Computed values

At the r2SCAN level, RuO2H (P21) shows a density of 6.83 g/cm³, an energy above competing phases of 63 meV/atom, a cohesive energy of 4.58 eV/atom and a states at Fermi level of 0.14 per eV per atom. According to r2SCAN, the (112) surface of BaAg2Sn2 (I4/mmm) has a work function of 3.89 eV. In experiments on BF3 (P-1), the volume is 14.54 Å³/atom (diffraction). At the r2SCAN level, BF3 (No. 221) shows a volume of 8.3 Å³/atom. At the HSE06, on the structure from r2SCAN+U, of the electrons alone, at long wavelengths level, orthorhombic CaVO3 shows a refractive index of 2.406 and a birefringence of 0.116. At the r2SCAN+U level, TiV2O6 (No. 58) shows a formation energy of -2.73 eV/atom. According to HSE06, ordered Sn0.125Ge0.375Si0.5 (No. 121) has a computed band gap of 1.06 eV. According to r2SCAN+rVV10, ordered WTe0.5S1.5 (No. 6) has a shear modulus of 37 GPa and a Young's modulus of 89 GPa. At the Boltzmann equation in r2SCAN+rVV10 level, ordered Cs0.5Na0.5SnSb (No. 166) shows a share of the lattice thermal conductivity that is tunnelling between modes at 300 K by the Boltzmann equation in r2SCAN of 7.52 %, a ratio of the best direction's lattice thermal conductivity to the worst's at 300 K by the Boltzmann equation in r2SCAN of 1.53, a lattice thermal conductivity in its worst direction at 300 K by the Boltzmann equation in r2SCAN of 0.77 W/(m K), a mean width of the phonons, as a share of their frequency, at 300 K by the Boltzmann equation in r2SCAN of 4.42 % and a mean lattice thermal conductivity at 300 K by the Boltzmann equation in r2SCAN of 1.04 W/(m K). At the r2SCAN level, SmNiC2 (No. 38) shows a shear modulus of 99 GPa and a Young's modulus of 246 GPa. At the Boltzmann equation in r2SCAN+U level, ZnNi3O2(SeO3)2 (No. 166) (temperature: 300) shows a mean width of the phonons, as a share of their frequency, in r2SCAN+U at 300 K of 1.9 % and a share of the lattice thermal conductivity that is tunnelling between modes at 300 K by the Boltzmann equation in r2SCAN+U of 3.96 %. According to Meep, on r2SCAN, Ta5Sn2Ge (I4/mcm) has a contrast of the mask's dense lines of 96.2 % and a mask's difference in best focus between two pitches of 5.3 nm. According to r2SCAN, Co2InP (Pmmn) (spin-orbit: if heavy) has a resistivity at 300 K of a square wire 8 nm wide in r2SCAN, with any correction for spin-orbit coupling of 19.0 μΩ cm. At the HSE06 with spin-orbit coupling level, TlBiO2 (No. 160) shows a share of Rashba's pattern in the valence edge's spins in HSE06 of 61 %. According to r2SCAN, NbMo6N4 (C2/m) has a magnetic moment of 0.00 μB/atom. According to r2SCAN+rVV10, the (121) surface of Cs3AsTe4 (No. 62) has a surface energy of 0.30 J/m2. According to Boltzmann equation in r2SCAN, Si3BAs5 (No. 12) (temperature: 300) has a mean lattice thermal conductivity at 300 K by the Boltzmann equation in r2SCAN of 19.61 W/(m K), a lattice thermal conductivity in r2SCAN at 300 K in the worst direction of 4.45 W/(m K), a ratio of the lattice thermal conductivity in r2SCAN at 300 K in the best direction to that in the worst of 9.6, a mean width of the phonons, as a share of their frequency, in r2SCAN at 300 K of 0.4 % and a share of the lattice thermal conductivity that is tunnelling between modes at 300 K by the Boltzmann equation in r2SCAN of 0.00 %.